Calculated properties

With DFT (r2SCAN), we obtain for MgCoMo2O8 [C2/m] a total magnetic moment per atom of 0.25 μB per atom.
Calculations on YbMg2Sb2 [P-3m1] ((0001) biaxial strain, ε = +1.5%) with DFT (PBEsol) yield a unit-cell parameter a of 4.694 angstrom, a c of 7.332 angstrom, a ρ of 5.521 g/cm^3, an average distance from each atom to its closest neighbor of 2.938 angstrom, a distance from magnesium to the closest atom in its first coordination shell of 2.867 angstrom and a longest Mg–X distance (X = first-shell neighbor) of 2.912 angstrom. Experiment gives unstrained YbMg2Sb2 (P-3m1) a = 4.65, c = 7.54 Å (X-ray diffraction).
Calculations on Ga3P2As [Imm2] (+1.2% [001] uniaxial strain) with DFT (r2SCAN) yield a directional harmonic mean hole mass ⟨1/mh*⟩⁻¹ of 0.190 m_e, a total energy per atom referenced to zero strain of 0.917 meV atom⁻¹ and a uniaxial stress (+ tensile, − compressive) of 1.196 GPa.
With GW (G0W0 from PBE), we obtain for ZrO2 [P42/nmc] a calculated E_gap of 5.47 eV. In the lab, it shows a band gap of 5.78 eV (tetragonal, direct).
With DFT (PBEsol), we obtain for HfTi5Si6 [Pmmm] (under 10 GPa pressure) a calculated E_gap of 0.00 eV.
With PBE+D3(BJ), we obtain for Ba2AgSb [Fm-3m] ((110) biaxial strain, ε = +0.5%) (remark: without LO-TO splitting) a top zone-centre optical mode of 97 cm-1.
Calculations on an isolated sheet of ordered WSe0.5S1.5 with HSE06@PBE yield a calculated minimum direct band gap of 2.414 eV.
Calculations on B20 MnSi [P213] (+1% biaxial strain in the (001) plane, other dimensions held) with DFT (PBEsol) yield an average distance from each atom to its closest neighbor of 2.272 angstrom, a distance from silicon to the closest atom in its first coordination shell of 2.272 angstrom and a longest Si–X distance (X = first-shell neighbor) of 2.791 angstrom.
With DFT (PBEsol), we obtain for ScAlO3 [Cm] ((100) biaxial strain, ε = +1.5%) a unit-cell parameter a of 12.30 angstrom, a b lattice parameter of 3.156 angstrom, a c of 6.002 angstrom, a ρ of 3.542 g/cm^3, an average distance from each atom to its closest neighbor of 1.871 angstrom and a distance from aluminum to the closest atom in its first coordination shell of 1.820 angstrom. When unstrained ScAlO3 (perovskite, Pnma) is measured, the density is 4.28 g/cm³.
With DFT (r2SCAN), we obtain for Al4PSb2As [Pmm2] a softest optical mode frequency at q = 0 (negative if unstable) of 67.29 cm-1.
With revPBE, we obtain for ordered Sc0.5In0.5N [P-4m2] an incompressibility of 122 GPa.
With RPBE, we obtain for rock-salt ZnO [Fm-3m] (-1.6% biaxial strain in the (001) plane) (remark: doubtful) a directional harmonic mean hole mass ⟨1/mh*⟩⁻¹ of 0.781 m_e. Experiment gives unstrained ZnO (wurtzite, P63mc) a hole mass of 0.59 m_e.
With MACE-MPA-0 (machine-learned potential), we obtain for HfZrWC [P-6m2] a volume of 16.3 Å3/atom.
Calculations on BaCdPF [P4/nmm] ((001) biaxial strain, ε = +1.5%) with MACE-MPA-0 (machine-learned potential) yield a total energy per atom referenced to zero strain of 2.592 meV atom⁻¹ and an average in-plane stress (σxx + σyy)/2 (tensile > 0) of 1.159 GPa.
With HSE06@PBE, we obtain for cubic KAlO2 a calculated minimum direct band gap of 4.611 eV.
With DFT (r2SCAN), we obtain for Ru2IrCo [P3m1] (ε_biax = +2% in the (0001) plane, all other strains zero) an average DOS within approximately ±0.4 eV of the Fermi level of 0.959 states/eV per atom, a spin polarization near EF of -15.53 % and a maximum local spin moment of 2.141 μB.
Calculations on Ba2NbSnO6 [P4/mmm] with DFT (PBEsol) yield a volume of 14.3 Å3/atom.
With PBEsol+D3, we obtain for Cs2PbO3 [Cmc21] (remark: doubtful) a directional harmonic mean hole mass ⟨1/mh*⟩⁻¹ of 2.906 m_e.
Calculations on SnCdTe2 [R3m] with PBE+D3(BJ) yield a ρ of 5.857 g/cm^3, an average distance from each atom to its closest neighbor of 2.830 angstrom, a unit-cell parameter a of 4.394 angstrom, a c of 24.74 angstrom and a mean bond length between the Sn site and its 4 nearest neighbours of 2.927 angstrom.
Calculations on Mn3Fe3Ge2 [P-6m2] (-4.5% [0001] uniaxial strain) with CHGNet 0.3.0 (machine-learned potential) yield a volume of 11.9 Å3/atom.
Calculations on a sheet of MoSeS with r2SCAN+rVV10 yield a calculated minimum direct band gap of 1.692 eV.
With DFT (PBE), we obtain for ordered Si0.5Ge0.5 [Cm] ((001) biaxial strain, ε = +0.8%) a unit-cell parameter a of 20.57 angstrom, a b lattice parameter of 4.003 angstrom, a c of 6.923 angstrom, a ρ of 3.737 g/cm^3, an average distance from each atom to its closest neighbor of 2.418 angstrom and a distance from silicon to the closest atom in its first coordination shell of 2.380 angstrom.
With DFT (PBEsol), we obtain for RuCoSi2 [P4/mmm] ((001) biaxial strain, ε = +1.5%) a volume of 11.7 Å3/atom.
Calculations on A15 Cr3Ga [Pm-3n] (on the lattice of V3Ga) with DFT (PBE) yield a total magnetic moment per atom of 0.00 μB per atom.